1. stishovite (SiO2) (P42/mnm), (100) surface, 8.5 Å film: PBE0@PBE calculated band gap 7.27 eV; vs experiment: bulk SiO2 (P42/mnm): optical gap 8.75 eV (single crystal, 290 K, optical absorption threshold)
2. Sn2HfSTe5, two-dimensional (2D) nanosheet: DFT (PBEsol) calculated band gap 0.00 eV
3. YLiNCl (#160): DFT (PBE) a 3.555 Å, length of lattice vector c 18.30 Å, crystal density 3.614 g/cm3, ⟨d_NN⟩ 2.421 Å, minimum distance between any two atoms 2.254 Å
4. NaGaSi2O6 (C2/c), Cd substituting for Ga, 1 in 4: DFT (PBEsol) a 9.723 Å, b 8.821 Å, length of lattice vector c 5.329 Å, average distance from the dopant site to its 6 nearest neighbors 2.215 Å, change in cell volume per atom 3.148 %
5. AlCuCaSb2(11-20) slab (#156), 4.4 Å thick film: DFT (PBEsol) ionization energy 4.57 eV
6. Sn3PtSe8 (C2/m), sheet, 2 layers: PBE0@PBE electron affinity (EA) 4.54 eV
7. Ta2MoCN2 (Amm2): DFT (PBEsol) incompressibility 325 GPa
8. AlPdTiAs (#31): DFT (PBEsol) density of states N(E) averaged over approximately E_F ± 0.2 eV 0.639 states/eV per atom